{"formula": "Rb2CrCl2Br2", "sg": "I4/mmm", "xc": "GGA-PBEsol", "cell volume per atom [Å3/atom]": 29.3}
{"formula": "Pd2La3Ge4", "sg": "C2/m, no. 12", "case": "uniaxial [010] strain of -0.5%", "xc": "MACE-MPA-0 (machine-learned potential)", "cell volume per atom [Å3/atom]": 23.7}
{"formula": "HgBr", "sg": "I4/mmm", "xc": "rev-vdW-DF2", "cell volume per atom [Å3/atom]": 30.9, "measured": "volume 30.00 Å³/atom (diffraction)"}
{"formula": "beta-TaNO", "sg": "P21/c, no. 14", "xc": "SevenNet-0 (machine-learned potential)", "cell volume per atom [Å3/atom]": 10.9, "measured": "volume 10.66 Å³/atom (diffraction)"}
{"formula": "Al2In2PAs3", "sg": "P3m1, no. 156", "xc": "r²SCAN", "cell volume per atom [Å3/atom]": 24.9}
{"formula": "α-CV2", "case": "pressurized to 2.5 GPa", "xc": "GGA-PBEsol", "cell volume per atom [Å3/atom]": 10.5, "measured": "CV2 (Pbcn) at ambient pressure: volume 10.99 Å³/atom (diffraction)"}
{"formula": "BaP2HfO6", "sg": "R-3", "xc": "GGA-PBEsol", "cell volume per atom [Å3/atom]": 14.7}
{"formula": "Pd3V", "sg": "P63/mmc, no. 194", "xc": "MACE-MPA-0 (machine-learned potential)", "cell volume per atom [Å3/atom]": 14.9, "measured": "Pd3V (I4/mmm): volume 14.34 Å³/atom (diffraction)"}
{"formula": "BiTe (bismuth monotelluride)", "sg": "Fm-3m, no. 225", "xc": "r²SCAN", "cell volume per atom [Å3/atom]": 33.7, "measured": "volume 33.85 Å³/atom (diffraction)"}
{"formula": "Cd6S2Se3Te", "sg": "Pm, no. 6", "case": "uniaxial [001] strain of +1.6%", "xc": "PET-MAD-S 1.6 (machine-learned potential)", "cell volume per atom [Å3/atom]": 28.8}
{"formula": "NiPt2Zr3Ge3", "sg": "P3m1, no. 156", "case": "+0.5% (11-20) biaxial strain", "xc": "r²SCAN", "cell volume per atom [Å3/atom]": 18.8}
{"formula": "Sc4N", "sg": "Cmce, no. 64", "xc": "TM", "cell volume per atom [Å3/atom]": 19.5}